Simulation summary

cubic Ru4LaSb12 [#204] was studied in SCAN, where its lattice constant a equals 9.285 Å. In experiments on it, a = 9.27 Å (X-ray diffraction).

brucite Mg(OH)2 [P-3m1] was studied in HSEsol, where its electronic permittivity equals 2.50. When it is measured, the electronic permittivity is 2.5 (brucite, single crystal, along c, square of measured refractive index).

tetragonal Au2Y [#139] was studied in PBE, where its energy of formation equals -0.88 eV/atom. Experimentally, it has a formation enthalpy of -253.8 kJ/mol (high-temperature direct synthesis calorimetry).

Within r2SCAN, BiMg2VO6 [Pnma] is found to have a cohesive energy of 5.22 eV per atom.